r²SCAN predicts that KNaB2H8 (space group No. 166) has a volume of 10.2 A^3/atom. r²SCAN gives RhRuKSb2 (space group No. 129) a volume of 25.4 A^3/atom. r²SCAN+U predicts that CoCuRbF7 (space group No. 4) has a volume of 13.6 A^3/atom. r²SCAN gives OsMgLaPbO6 (space group No. 146) a volume of 12.5 A^3/atom. r²SCAN gives Mo2P3 (space group No. 36) a volume of 14.7 A^3/atom. r²SCAN+rVV10 predicts that CuLa2RbS6 (space group No. 44) has a volume of 25.1 A^3/atom. r²SCAN+U gives Mo2NiO7 (space group No. 148) a volume of 18.0 A^3/atom. PBE predicts that ZnCN2 (space group R-3m) has a volume of 11.0 A^3/atom. Measurements on ZnCN2 (I-42d) find a volume of 13.16 Å³/atom (293 K, diffraction). r²SCANh predicts that Sn3Hf7O20 (space group No. 7) has a volume of 11.6 A^3/atom. r²SCAN+rVV10 gives CoAuO2 (space group R-3m) a volume of 10.8 A^3/atom. r²SCAN predicts that Ni3ZrH4 (space group No. 186) has a volume of 8.1 A^3/atom. r²SCAN gives GaAuLi (space group No. 69) a volume of 17.3 A^3/atom. PBEsol gives RhPdO4 (space group No. 10) a volume of 10.3 A^3/atom. r²SCAN+rVV10 gives Mg3Cd3Se2S4 (space group P-4m2) a volume of 24.8 A^3/atom. r²SCANh gives M'-lutetium tantalate a volume of 11.8 A^3/atom. When LuTaO4 (P2/c) is measured, the volume is 11.92 Å³/atom (diffraction). PBE gives Ir2Y2Lu5S2 (space group No. 44) a volume of 23.0 A^3/atom. PBE predicts that FeSi-type OsSi (space group P213) has a volume of 13.7 A^3/atom. Experiment gives it a volume of 13.22 Å³/atom (diffraction). PBE gives SbOF (antimony(III) oxyfluoride) (space group No. 129) a volume of 14.3 A^3/atom. In experiments on SbOF (Pnma), the volume is 16.62 Å³/atom (diffraction). r²SCAN predicts that Hg3Tl2Te2Se2 (space group No. 15) has a volume of 32.1 A^3/atom. r²SCAN predicts that Ni3Li2F12 (space group No. 3) has a volume of 10.5 A^3/atom. PBEsol gives Au2CdSn7 (space group R3m) a volume of 29.3 A^3/atom. r²SCAN+U predicts that Mn2Li2Cs3O8 (space group No. 8) has a volume of 19.5 A^3/atom. r²SCAN gives BaAgF4 (space group No. 36) a volume of 16.8 A^3/atom. r²SCAN predicts that FeCrAs2 (space group No. 11) has a volume of 15.5 A^3/atom.